## BaSrAg₂P₂ in P3̄m1, #164
N12 results
remark: doubtful: the gap is so narrow that the bands may be inverted
hole mass (harmonic mean over directions): 0.115 m_e

## V2Cr3 in I4/mmm
BEEF-vdW results
density of states within about 0.4 eV of the Fermi level: 0.824 states/eV per atom

## Sb₂AsS₂ in C2/m, #12, at 2 GPa
r²SCAN+D3(BJ) results
volume: 23.2 Å³ per atom
expt.: Sb2AsS2 (C2/m) at ambient pressure: volume = 24.04 Å³/atom (diffraction)

## InGe in Fd3̄m, #227
PBEsol results
volume: 22.0 Å³ per atom

## GaAl₃N₄ in P4̄3m, #215, under biaxial strain of +1.5% in the (111) plane
r2SCAN results
volume: 10.9 Å³ per atom

## Co2Pt8ZnCd in I4/mmm
WC results
net magnetic moment: 0.45 μB per atom

## zinc-blende CuO, [110] axis strained uniaxially by -2.4%
PBEsol results
lowest optical phonon at the zone centre (negative if imaginary): 324.8 cm⁻¹

## V₂MoRh in Fm3̄m, #225
r2SCAN results
volume: 13.8 Å³ per atom